First-principles data

| formula | space group | system | functional | result | lab value |
|---|---|---|---|---|---|
| Bi4S3Te3 | R3m | - | r2SCAN+D3(BJ) | lattice constant a 4.194 Å; lattice constant c 59.45 Å; density 7.234 g/cm³; mean distance to the nearest neighbour 2.955 Å | - |
| Ta2N | P-31m | ε_biax = +1.5% in the (0001) plane | r²SCAN | lattice constant a 5.369 Å; lattice constant c 4.874 Å; density 15.39 g/cm³; mean distance to the nearest neighbour 2.159 Å; shortest distance from N to its first shell of neighbours 2.154 Å; longest distance from N to its first shell of neighbours 2.175 Å | unstrained Ta2N (P-31m): a = 5.285, c = 4.919 Å; unstrained Ta2N (hexagonal, P63/mmc): density = 15600 kg/m³, or 15.6 g/cm³ |
| BaAl2TiO6 | P21/c | P = 2.5 GPa | r²SCAN | lattice constant a 5.304 Å; lattice constant b 5.109 Å; lattice constant c 10.18 Å; density 4.509 g/cm³; mean distance to the nearest neighbour 1.851 Å | - |
| KCdCO3F | P-6m2 | P = 6 GPa | r²SCAN | lattice constant a 4.935 Å; lattice constant c 4.330 Å; density 4.192 g/cm³; mean distance to the nearest neighbour 1.733 Å; shortest distance from F to its first shell of neighbours 2.165 Å; longest distance from F to its first shell of neighbours 2.165 Å | KCdCO3F (hexagonal KCaCO3F-type, P-6m2) at ambient pressure: a = 5.129, c = 4.428 Å (300 K, powder XRD) |